Calculated properties

When orthorhombic Ge2N2O in Cmc21, #36 (-1.2% (100) biaxial strain) is calculated with DFT-PBE, the lattice constant a is 9.509 Å, the lattice constant b is 5.779 Å, the lattice constant c is 5.131 Å, the density is 4.459 g/cm³, the mean distance to the nearest neighbour is 1.814 Å and the shortest distance from O to its first shell of neighbours is 1.793 Å. When Ge2N2O (Cmc21) is measured, a = 9.312, b = 5.755, c = 5.105 Å (time-of-flight neutron diffraction, on the paper's own axes).

We ran DFT-PBE on tetragonal Ta4NiP in P4/mcc, #124 and found that its lattice constant a is 6.156 Å and its lattice constant c is 4.958 Å.